formula, space group, case, theory, remark, result, experiment
NaMnP, P4/nmm, -, r²SCAN, -, magnetization M 0.83 μ_B/atom, -
MoP, I41md, -, PBEsol, -, θD from the mean sound velocity 553.4 K, "MoP (hexagonal WC-type, P-6m2): Debye temperature 573 K (single crystal, calorimetric, specific heat)"
BiSe, P63/mmc, -, PET-OMAD-S (machine-learned potential), doubtful: it includes the strain energy of another functional's geometry, energy relative to the P-3m1 phase 154.9 meV/atom, -
ordered BaZr0.5Ti0.5O3, Amm2, -, B3LYP, -, calculated smallest valence-to-conduction band gap at the same k-point 4.926 eV, -
LiCl, P63mc, at 2 GPa, PBE, -, unit-cell edge length a 3.836 Å; unit cell dimension c 6.120 Å; crystal density 1.805 g/cc; mean nearest-neighbour distance 2.330 Å; minimum distance from Cl to its nearest neighbors 2.330 Å; longest Cl bond length in the first coordination shell 2.337 Å, "LiCl (Fm-3m) at ambient pressure: density 2.1 g/cm³ (given as relative density); LiCl (P63mc): a = 3.852, c = 6.118 Å (film, 223 K, powder X-ray diffraction)"
BiInSeTe2, -, two-dimensional crystal, PBE+D3(BJ), doubtful, valence band maximum below the vacuum level 5.44 eV, -
ordered Hf0.25Ti0.75N, P4/mmm, biaxially strained by -1% in the (001) plane, PBE, -, density of states within about 0.2 eV of the Fermi energy 0.420 states/eV per atom; elastic strain energy 4.478 meV/atom; average in-plane stress (tensile positive) -6.694 GPa, -
Sr2BiTaO6, P4/mmm, -, AM05, doubtful, density of states within about 0.2 eV of the Fermi energy 0.106 states/eV per atom, -
CrNbN2, R-3m, pressure: 20 GPa, PBE, -, density of states within about 0.2 eV of the Fermi energy 0.466 states/eV per atom; average electron speed at the Fermi level 5.331 10⁵ m/s; degree of spin polarisation around EF -10.73 %; largest local spin magnetic moment μ_spin 1.860 μ_B, -
Tl3Al, P-6m2, -, PW91, doubtful, density of states within about 0.2 eV of the Fermi energy 0.349 states/eV per atom, -
Pd3Co5Si8, Cm, -, PBEsol, -, density of states within about 0.4 eV of the Fermi energy 0.345 states/eV per atom, -
6H-GeC, P63mc, "initial symmetry P63mc, configuration 1", PBEsol, -, bulk elastic modulus 186 GPa, -
ordered CdSe0.2Te0.8, I-4, uniaxially strained by +4.5% along [110], LDA, -, electron effective mass 0.04 m0, -
K2S3, Cmc21, biaxially strained by -3% in the (001) plane, PBEsol, doubtful, εs 7.8, -
Mg3Y16Ni4Al, R3m, -, PBE, -, E_form -0.24 eV/atom, -
Bi2FeAlO6, P4/mmm, -, MACE-MPA-0 (machine-learned potential), -, V/N 11.6 A^3/atom, -
KFeTi2F11, C2/m, -, PBE+U, -, V/N 14.4 A^3/atom, -
Ba2NbSnO6, P4/mmm, -, PBEsol, -, density of states within about 0.2 eV of the Fermi energy 0.191 states/eV per atom, -
ordered SrHf0.5Zr0.5O3, P4/mmm, -, PBEsol, -, V/N 13.9 A^3/atom, -
Na6CS, P-6m2, -, PBEsol, -, density of states within about 0.2 eV of the Fermi energy 0.228 states/eV per atom, -
rock-salt InN, Fm-3m, -, PBEsol, -, V/N 12.4 A^3/atom, InN (P63mc): volume 15.39 Å³/atom (diffraction)
ZrPtGe, F-43m, -, PBEsol, -, calculated smallest valence-to-conduction band gap at the same k-point 1.872 eV, -
ordered Mg0.75Zn0.25O, P4/mmm, pressure: 10 GPa, PBE, -, V/N 9.3 A^3/atom, -
AuCuIn2Sn4, P-3m1, -, r²SCAN, -, calculated electronic band gap 0.00 eV, -
CoPd, P3m1, uniaxially strained by -1.2% along [0001], PBE, -, unit-cell edge length a 2.700 Å; unit cell dimension c 12.65 Å; crystal density 10.31 g/cc; mean nearest-neighbour distance 2.545 Å; minimum distance from Co to its nearest neighbors 2.415 Å; longest Co bond length in the first coordination shell 2.700 Å, -
NiPdRh4S8, F-43m, -, PBE, -, density of states within about 0.4 eV of the Fermi energy 0.625 states/eV per atom, -
Pb2ZrSnO6, Pmm2, -, r²SCAN, -, V/N 14.2 A^3/atom, -
NiCu2, Immm, -, r²SCAN, -, average electron speed at the Fermi level 5.090 10⁵ m/s, -
ordered Sr0.5Ca0.5HfO3, Imm2, -, PBE+U, -, V/N 13.6 A^3/atom, -
ordered PbS0.2Te0.8, I4/mmm, -, revPBE, -, harmonic average of the effective mass of holes over crystal directions 0.131 m0, -
NaCuO4, Amm2, -, PBEsol, -, V/N 11.1 A^3/atom, -
ordered Hf0.5Zr0.5Se2, -, "two-dimensional crystal, isotropic in-plane strain of +2%", PBEsol, -, "harmonic average of the effective mass of holes over crystal directions 0.173 m0; elastic strain energy 7.933 meV/atom; average in-plane stress σ2D (+ tensile, − compressive) 1.550 N/m", -